First-principles data

We ran LDA on the (11-20) surface plane of rhombohedral ordered Mg0.5Zn0.5O (space group R-3m, rhombohedral) (5.9 Å thick film) and found that its electron affinity (EA) is 4.02 eV. When the (10-10) surface plane of trigonal AuCuSn2 (space group P-3m1, trigonal) (11.0 Å thick film) is calculated with GGA-PBEsol, the surface formation energy is 0.84 J/m². When the (001) surface plane of A15 tantalum (3.3 Å thick film) is calculated with PBE+rVV10L (remark: doubtful: it includes the strain energy of another functional's geometry), the surface formation energy is 2.99 J/m². Experiment gives Ta (bcc, Im-3m) a mean surface energy of 2.8 J/m². We ran GGA-PBE on a (11-20) film of PdAu (about 8 Å thick, with Zn for the outermost Au) and found that its WF is 4.24 eV. We ran PBE+D3(BJ) on orthorhombic NbWS3Se (space group Pmm2, orthorhombic) and found that its density of electronic states g(E) within roughly 0.4 eV on either side of the Fermi level is 0.413 states/eV per atom. We ran r²SCAN on the (10-10) surface plane of hexagonal HfN (hafnium nitride) (space group P63/mmc, hexagonal) (10.9 Å thick film) and found that its density of electronic states g(E) within roughly 0.2 eV on either side of the Fermi level is 0.364 states/eV per atom. We ran TPSS on a neutral Al-on-Pd antisite (AlPd) in delta-Pd2Al3 (space group P-3m1, trigonal) (Al-rich environment, 30 atoms per supercell) (remark: doubtful: it includes the strain energy of another functional's geometry) and found that its E_f is 0.17 eV. We ran HSE06@PBE on the (110) surface of rock-salt KCl (space group Fm-3m) (8.8 Å film) and found that its theoretical electronic band gap is 5.62 eV. When bulk KCl (Fm-3m) is measured, the band gap is 8.5 eV. When B6AsN5 (space group P31m) is calculated with GGA-PBEsol, the εs is 8.1. When the (11-20) surface of Si2CGe (space group P3m1) (8.7 Å film) is calculated with RPBE, the ionization potential is 4.40 eV. We ran rev-vdW-DF2 on an atomically thin sheet of monoclinic MnNiCl2I2 (space group Cm, monoclinic) (1 layer thick) and found that its average distance from each atom to its closest neighbor is 2.558 Å, its separation of the outermost nuclei along the surface normal is 2.999 Å, its cell length a is 3.792 Å and its lattice parameter b is 6.552 Å. We ran rev-vdW-DF2 on monoclinic ZrPtSe3Te (space group Cm, monoclinic) and found that its density of electronic states g(E) within roughly 0.2 eV on either side of the Fermi level is 0.260 states/eV per atom. When cubic Ag3SbO4 (space group P-43n, cubic) is calculated with revTPSS, the density of electronic states g(E) within roughly 0.4 eV on either side of the Fermi level is 0.404 states/eV per atom. When Pb substituting for Li in AgLiTa2O6 (space group R3) (1 in 4) is calculated with r²SCAN, the theoretical largest Eg near the Fermi energy is 2.425 eV and the theoretical energy gap between occupied and unoccupied states is 0.000 eV. We ran LDA on an I-for-Se substitution (ISe) in rhombohedral NaCrSe2 (space group R-3m, rhombohedral) (sublattice concentration 1/14) and found that its net spin magnetisation per cell is 22 μ_B and its largest atomic spin magnetic moment is 3.553 μ_B. We ran r²SCAN+rVV10 on orthorhombic AgVOSe (space group Pmm2, orthorhombic) and found that its density of electronic states g(E) within roughly 0.4 eV on either side of the Fermi level is 0.372 states/eV per atom, its spin polarization P close to the Fermi level is 90.65 % and its largest atomic spin magnetic moment is 1.944 μ_B. We ran GGA-PBE on the (100) surface of BaYAs (space group I4/mmm) (4.5 Å film) and found that its surface formation energy is 0.30 J/m². We ran LDA on the (001) surface plane of rock-salt lutetium nitride (9.5 Å thick film) (remark: doubtful: it includes the strain energy of another functional's geometry) and found that its surface formation energy is 1.47 J/m². We ran rVV10 on rhombohedral GeSb2SeTe3 (space group R3m, rhombohedral) (remark: without LO-TO splitting) and found that its highest Γ-point phonon frequency is 166 cm⁻¹. When AuCu3-type ScIn3 (space group Pm-3m, cubic) is calculated with WC, the density of electronic states g(E) within roughly 0.2 eV on either side of the Fermi level is 0.486 states/eV per atom. When the (10-10) surface of SnGe3 (space group P-3m1) (7.2 Å film, hydrogen-capped) is calculated with LDA, the ionization potential is 4.18 eV. We ran r²SCAN on the (100) surface of ZnSnN2 (space group Pca21) (11.8 Å film) and found that its electron affinity (EA) is 5.03 eV. We ran r²SCAN on the (001) surface of Na2Be2O3 (space group P21/c) (9.8 Å film) and found that its theoretical electronic band gap is 3.69 eV. When RuCo4 (space group C2/m) is calculated with vdW-DF-C09, the magnetization M is 0.88 Bohr magnetons per atom. When monoclinic WS2 (tungsten disulfide) (space group Cm, monoclinic) is calculated with PBE+D3(BJ), the atomic volume is 17.4 Å³ per atom. In experiments on WS2 (R3m), the volume is 17.74 Å³/atom (diffraction). When the (100) surface of LiAlBr4 (space group Cmmm) (16.8 Å film) is calculated with HSE06@PBE, the theoretical minimum vertical band gap is 1.993 eV. When a neutral vacant Nb site (VNb) (10-fold site) in rhombohedral Nb2MnCoSb2 (space group R3m, rhombohedral) (24 atoms per supercell) is calculated with GGA-PBE, the average outward breathing displacement of the defect's nearest neighbours is -0.001 Å and the maximum displacement of a host atom from its unrelaxed position is 0.081 Å. We ran GGA-PBEsol on the (010) surface plane of orthorhombic ordered Na0.5Li0.5H2N (space group Fdd2, orthorhombic) (10.5 Å thick film) and found that its ionization potential is 3.98 eV. When monoclinic NaCuO2 (sodium cuprate(III)) (space group C2/m, monoclinic) is calculated with GGA-PBE, the formation energy from the elements is -1.00 eV per atom. When cubic Rb3Bi (space group Fm-3m, cubic) is calculated with r²SCAN, the cell length a is 9.000 Å, the volumetric mass density is 4.240 g cm⁻³, the average distance from each atom to its closest neighbor is 3.897 Å and the mean interatomic distance between rubidium and its 8 nearest neighbouring atoms is 3.897 Å. Measurements on Rb3Bi (Fm-3m) find a = 8.98 Å (powder, X-ray diffraction) and a density of 4.27 g/cm³ (cubic, X-ray density). We ran GGA-PBE on Mg2Pr (space group I41/amd) and found that its atomic volume is 27.7 Å³ per atom. Experimentally, Mg2Pr (Fd-3m) has a volume of 27.33 Å³/atom (diffraction). We ran BLYP on the (001) surface of Cu2NiSn (space group Cmcm) (4.3 Å film) (remark: doubtful) and found that its density of electronic states g(E) within roughly 0.2 eV on either side of the Fermi level is 0.606 states/eV per atom.